DFT results

Calculations on CsTlCl3 in Fm-3m, No. 225 with HSE06@PBE yield a calculated minimum vertical band gap of 2.337 eV.
Calculations on Ba2SrWO6 in R-3, No. 148 with LDA yield a calculated minimum vertical band gap of 2.984 eV.
Calculations on Y2ScAlN4 in Pmm2, No. 25 with PBE yield a calculated minimum vertical band gap of 1.369 eV.
When CsLiMoO4 (F-43m) is measured, the optical gap is 4.2 eV (single crystal, optical absorption edge). Calculations on CsLiMoO4 in Cm with PBE yield a calculated minimum vertical band gap of 3.731 eV.
With GW (G0W0@PBE), we obtain for HfSnO4 in Cmmm, No. 65 (+1.6% biaxial strain in (100), no Poisson relaxation) a calculated minimum vertical band gap of 3.382 eV.
Calculations on HgCdSe2 in P3m1, No. 156 (under 2 GPa) with HSE06 yield a calculated minimum vertical band gap of 0.272 eV.
Experiment gives unstrained Sb2Se3 (orthorhombic, Pnma) a smallest direct gap of 1.17 eV (298 K). Calculations on orthorhombic Sb2Se3 in Pnma (-0.75% biaxial strain in the (100) plane) with HSE06@PBE yield a calculated minimum vertical band gap of 1.364 eV.
Experimentally, GaTe0.5Se0.5 (alloy, monoclinic, C2/m) has a band gap of 1.8 eV (nanostructure, photoluminescence). With HSE06@PBE, we obtain for Ga2TeSe in P-6m2, No. 187 (-1.6% [1-100] uniaxial strain) a calculated minimum vertical band gap of 0.888 eV.
When SrHfO3 (Pnma) is measured, the band gap is 6.1 eV (film, spectroscopic ellipsometry). Calculations on cubic SrHfO3 in Pm-3m with PBEsol yield a calculated minimum vertical band gap of 3.932 eV.
With LAK, we obtain for Pb3HfTi2O9 in P4/mmm, No. 123 a calculated minimum vertical band gap of 2.175 eV.
Experiment gives CsBr (Pm-3m) at ambient pressure a band gap of 7.3 eV. Calculations on rock-salt CsBr in Fm-3m, No. 225 (under 3 GPa) with PBE yield a calculated minimum vertical band gap of 4.735 eV.
With PBE, we obtain for SrMg2Bi2 in P-3m1, No. 164 (constrained to the BaMg2Bi2 lattice) a calculated minimum vertical band gap of 0.164 eV.